Within GGA-PBE, Ag3ClBr2 in P-6m2 is found to have a mean electron mass of 0.19 electron masses.
ZrGa2BaO6 in P4/mmm (on the lattice of BaAl2ZrO6) was studied in r²SCAN, where its computed band gap equals 2.00 eV.
ordered AlAs0.5Sb0.5 in R3m (+1.6% biaxial strain in the (0001) plane, other dimensions held) was studied in HSE06@PBE, where its computed band gap equals 0.82 eV.
Ti4LaSr2NaO12 in P-42m (+1.6% biaxial strain in the (001) plane) was studied in r²SCAN+D3(BJ), where its computed band gap equals 2.27 eV.
Within GGA-PBE, AlBN2 in Cm (+1% biaxial strain in the (001) plane, other dimensions held) (remark: without LO-TO splitting) is found to have a top optical phonon of 1105 cm⁻¹.
Mo4FeNiB4 in C2/m was studied in GGA-PBEsol, where its mean distance from the Mo site to its 15 nearest neighbours equals 2.604 Å.
Ni2Ge in P63/mmc (at 3 GPa) was studied in vdW-DF, where its density of states within about 0.2 eV of the Fermi level equals 0.673 states/eV per atom.
Within GGA-PBE, Fe3Sn in Fm-3m (spins alternating (110) planes) is found to have a net moment of 0.00 μB per atom. Experimentally, Fe3Sn (P63/mmc) has a net moment of 1.7 μB/atom (at 2 K, by SQUID magnetometry, on a single crystal).
CrWO6 in P4/mmm (-3% biaxial strain in the (001) plane) was studied in GGA-PBE, where its volume equals 12.2 Å³ per atom.
Within r²SCAN+rVV10, As3Ga3N4Sb2 in P3m1 (at 3 GPa) is found to have a lattice constant a of 3.117 Å, a lattice constant c of 23.11 Å, a density of 6.263 g/cm³, a mean distance to the nearest neighbour of 2.149 Å, a longest distance from Sb to its first shell of neighbours of 3.319 Å and a change in volume of -5.420 %.
Cu2FI in P3m1 was studied in GGA-PBEsol (remark: without LO-TO splitting), where its top optical phonon equals 371 cm⁻¹.
Ba2ScTaO6 in P4/mmm was studied in r²SCAN, where its volume equals 14.0 Å³ per atom.